Computed values

RuSi₂ [I4/mmm, No. 139] by r2SCAN (remark: doubtful: it includes the strain energy of another functional's geometry) → formation energy -0.18 eV per atom; vs observed: RuSi2 (phase not stated): formation enthalpy -16 kcal/mol (298 K)
ZrTiNb₂N₄ [R3m, No. 160], under biaxial strain of -2% in the (0001) plane by r2SCAN → strain normal to the (0001) plane 2.004 %
Ga₄TeSe₃ [P3m1, No. 156], ε_[112̄0] = -1.2%, uniaxial by vdW-DF-cx → hole mass (harmonic mean over directions) 0.274 m_e, energy relative to the unstrained cell 0.899 meV/atom, uniaxial stress, positive in tension -0.972 GPa
Lu3InN4 [I4/mmm] by HSE03 → calculated band gap 1.63 eV
TiRuO₄ [P4̄2₁m, No. 113], ε_[001] = -1%, uniaxial by SevenNet-0 (machine-learned potential) → lowest optical phonon at the zone centre (negative if imaginary) 101.9 cm⁻¹
monoclinic hafnium dioxide by SevenNet-l3i5 (machine-learned potential) → volume 11.7 Å³ per atom; vs observed: volume 11.53 Å³/atom (diffraction)
Ag₂Cu₂Al [R3m, No. 160], under biaxial strain of -1.6% in the (0001) plane by EAM (force field) → energy relative to the unstrained cell 4.694 meV/atom, mean in-plane stress, positive in tension -3.187 GPa
CoCu [P6̄m2, No. 187] by PET-OMat-S (machine-learned potential) → lowest optical phonon at the zone centre (negative if imaginary) 110.7 cm⁻¹